DFT results

| crystal | symmetry | case | lab value | theory | remark | calculated bandgap [eV] |
|---|---|---|---|---|---|---|
| PbTiAs2O8 | C2/m | +3% biaxial strain in the (010) plane | - | HSE06 | - | 4.23 |
| IrB | Cmcm | +3% biaxial strain in the (010) plane, other dimensions held | - | HSEsol | - | 0.00 |
| oxammite (C2H10N2O5) | - | - | - | optB86b-vdW | - | 3.41 |
| PbHgSe2 | Pmc21 | - | - | SCAN0 | - | 2.23 |
| trigonal Ti3Fe3CN5 | P3m1 | - | - | OFR2 | - | 0.00 |
| tetragonal Cu9AuSn2 | P4/mmm | - | - | r2SCAN | - | 0.00 |
| orthorhombic Zr2As2Te | Immm | - | - | HSE12 | - | 0.00 |
| orthorhombic MnFe3Co2Pt4 | Pmm2 | - | - | PBEsol | doubtful | 0.00 |
| hexagonal ZrWCrC | P-6m2 | - | - | PBEsol | - | 0.00 |
| orthorhombic TiC | Cmmm | - | - | GW (G0W0 from PBEsol) | - | 0.00 |
| triclinic C6H2B2Cl2O4 | P-1 | - | - | DD-RSH-CAM | - | 6.32 |
| tetragonal Na2ScH5 | P4/mmm | - | - | HSE06 | - | 2.70 |
| CaPt2AlSn | P4/nmm | +2% uniaxial strain along [110], other dimensions held | - | r2SCAN | - | 0.00 |
| orthorhombic Pd4ZnAg2 | Immm | in the Pd4Ag2Hg lattice | - | PBEsol+DMFT | - | 0.00 |
| cubic CdSnBi2 | Fm-3m | pressurized to 3 GPa | - | r²SCAN+SOC | - | 0.00 |
| ScAu | Pm-3m | - | band gap = 0 eV (CsCl type, a metal, no gap) | SCAN | - | 0.00 |
| rhombohedral TaTiCo3Cu | R3m | +2.4% strain along [0001], no Poisson relaxation | - | HSE06 | - | 0.00 |
| tetragonal SrHfO3 | I4/mcm | +0.75% axial strain in the [110] direction | unstrained SrHfO3 (cubic perovskite, Pm-3m): band gap = 6.1 eV | r²SCAN0 | - | 6.75 |
| cubic Mn4N | Pm-3m | (110)-plane biaxial strain: +3%, cell clamped out of plane | - | HSE06 | - | 0.00 |
| AlB4N5 | I-4 | +1.5% uniaxial strain along [001] | - | LDA | - | 3.82 |
| V3SnGe5 | C2 | - | - | PBEsol+DMFT | - | 0.00 |
| rhombohedral SnTiO3 | R-3c | - | SnTiO3 (R-3): band gap = 1.82 eV (powder, diffuse reflectance) | r2SCAN | - | 0.95 |
| brannerite-type ZnV2O6 | - | -1% axial strain in the [001] direction | unstrained ZnV2O6 (C2/m): band gap = 2.09 eV (powder, diffuse reflectance) | HSE06 | - | 3.58 |
| tetragonal Ba2PdAg3Ga4 | P-4m2 | - | - | r2SCAN | - | 0.00 |
| rhombohedral NbPtNi2Al4 | R3m | - | - | HSE06 | - | 0.00 |
| orthorhombic GaAl4As4Sb | Imm2 | - | - | LC-ωPBE | doubtful: the k-mesh, or the interpolation on it, may be too coarse | 7.29 |
| rhombohedral Ga2In5As2Sb5 | R3m | pressurized to 1 GPa | - | PBEsol | - | 0.00 |
| Au6Sn2Bi3Sb | Amm2 | +0.8% uniaxial strain along [001] | - | HSE06 | - | 0.00 |
| tetragonal MnFeZrGe2 | I-4m2 | (110)-plane biaxial strain: +3%, cell clamped out of plane | - | PBEsol+DMFT | - | 0.00 |
| tetragonal BaSrTi2Sn4O12 | I4mm | -1% biaxial strain parallel to (001) | - | M06-2X | - | 5.29 |
| orthorhombic RuCoPtPd | Pmmm | in the FeCoPtPd lattice | - | PBEsol | - | 0.00 |
| monoclinic Ba2SbAsO6 | Cm | - | - | B3PW91 | - | 1.81 |